First-principles data

HSE06 hybrid DFT run on TiSi5N8 (I-4), at 6 GPa finished: calculated E_g (direct) = 4.335 eV
r²SCAN+D3(BJ) run on rhombohedral WSTe (R3m) finished: calculated band gap = 0.8 eV
DFT (PBEsol) run on orthorhombic VPtNi (Pmmm), +1.5% (001) biaxial strain finished: longest Ni–X distance (X = first-shell neighbor) = 2.725 Å, strain perpendicular to the (001) plane = -1.037 %
DFT (PBE) run on tetragonal Ta2MoC3 (I4/mmm), -3% strain along [100], no Poisson relaxation finished: mean NN distance = 2.175 Å, minimum distance from Mo to its nearest neighbors = 2.187 Å, longest Mo–X distance (X = first-shell neighbor) = 2.254 Å
DFT (PBE) run on monoclinic TiNiGe2Si2 (C2) finished: V/N = 15 A^3/atom
GFN1-xTB (tight binding) run on white tin (tin), under uniaxial strain of -0.8% in the [110] direction finished: strain energy = 0.332 meV atom⁻¹, uniaxial normal stress (compression negative) = -0.604 GPa
DFT (PBE) run on monoclinic RuRhCo2 (C2/m) finished: N(E) within ~0.2 eV of E_F = 1.527 states/eV per atom, average v_F = 2.982 10⁵ m/s, spin polarization ratio near the Fermi energy = -13.78 %, largest on-site spin moment = 1.379 μ_B
r2SCAN meta-GGA run on tetragonal CdZnTe2 (P-4m2), -1.2% (110) biaxial strain finished: lowest optical phonon frequency at Γ (imaginary shown as negative) = 43.79 1/cm
DFT (PBE) run on thortveitite-type magnesium pyroarsenate, under uniaxial strain of +1% in the [100] direction (remark: doubtful) finished: directionally averaged hole effective mass (harmonic mean) = 1.315 m_0
PET-OMat-S (machine-learned potential) run on orthorhombic Na5Cl3Br2 (Immm) (remark: without LO-TO splitting) finished: highest optical phonon frequency at Γ = 204 1/cm
DFT (PBEsol) run on orthorhombic TaWSi4 (Cmmm), -2.25% strain along [001], no Poisson relaxation finished: lowest optical phonon frequency at Γ (imaginary shown as negative) = 145.1 1/cm
vdW-DF-cx run on trigonal VSSe (P-3m1), lattice fixed to that of TiSSe finished: N(E_F) = 0.521 states/eV per atom, spin polarization ratio near the Fermi energy = -50.28 %, largest on-site spin moment = 0.794 μ_B
DFT-LDA run on MnCoNi2 (F-43m), on the lattice of PdCoNi2 finished: calculated band gap = 0.0 eV
PBEsol+D3 run on In4Se3S (P3m1) finished: calculated band gap = 0.3 eV
MACE-MPA-0 (machine-learned potential) run on rhombohedral SrAg3AuSb2 (R3m) finished: elastic stiffness constant C11 = 80.53 GPa, elastic stiffness constant C12 = 52.19 GPa, elastic stiffness constant C13 = 27.36 GPa, elastic stiffness constant C33 = 73.63 GPa, elastic stiffness constant C44 = 3.37 GPa
DFT (PBE) run on tetragonal HfRuPtSi2 (I-4m2) finished: lowest optical phonon frequency at Γ (imaginary shown as negative) = 77.19 1/cm
DFT (PBE) run on tetragonal Sr2ZrTiO6 (P4/mmm) finished: calculated band gap = 1.9 eV
DFT (PBEsol) run on orthorhombic aluminum niobate (Pbcn), +2.4% (001) biaxial strain finished: V/N = 10 A^3/atom
DFT-LDA run on FeWS3Se (P3m1) finished: net magnetic moment μ = 0.3 μ_B/atom
DFT-LDA run on spinel cadmium chromium sulfide (Fd-3m), collinear AFM, moments changing sign from one (001) plane to the next finished: D_calc = 4.534 g/cm3, mean NN distance = 2.373 Å [lab value: CdCr2S4 (spinel, Fd-3m): density 4.259 g/cm³ (theoretical full density)]
PBE+D3(BJ) run on VSnS4 (P2/m), -0.8% uniaxial strain along [001] finished: longest V–X distance (X = first-shell neighbor) = 2.394 Å, strain averaged over the two transverse directions = 0.259 %
DFT (PBE) run on Li2AgCl3 (Immm) finished: calculated band gap = 2.7 eV
r2SCAN meta-GGA run on hexagonal osmium monosilicide (P63/mmc), hexagonal wurtzite as starting point finished: calculated band gap = 0.0 eV [lab value: OsSi (cubic, P213): band gap 0.34 eV]
HSE06@PBE run on monoclinic Li4SiGeO6 (Cm), +2.4% strain along [001], no Poisson relaxation finished: calculated E_g (direct) = 6.274 eV
DFT (PBEsol) run on tetragonal zirconium trialuminide, +2% (001) biaxial strain finished: V/N = 18 A^3/atom [lab value: unstrained ZrAl3 (I4/mmm): volume 17.26 Å³/atom (diffraction)]
DFT (PBE) run on monoclinic BaSr3Pb4 (Cm), -1% (001) biaxial strain finished: V/N = 38 A^3/atom
revTPSS run on orthorhombic GaVS4 (Cmcm), +1.6% (001) biaxial strain finished: calculated band gap = 0.7 eV
HSE06 hybrid DFT run on rhombohedral LaSc2LuO6 (R3) finished: calculated E_g (direct) = 6.148 eV
DFT-LDA run on orthorhombic SnGe2O6 (C222) finished: calculated E_g (direct) = 2.469 eV
EAM (force field) run on orthorhombic Fe5Ni (Cmmm) finished: bulk modulus K = 194 GPa
SevenNet-l3i5 (machine-learned potential) run on hexagonal In2GaAlO6 (P-6m2), at a pressure of 6 GPa finished: V/N = 11 A^3/atom
PET-OMat-S (machine-learned potential) run on rhombohedral MgCdTe2 (R3m), -2% (0001) biaxial strain finished: strain energy = 5.445 meV atom⁻¹, average in-plane stress (tensile positive) = -1.273 GPa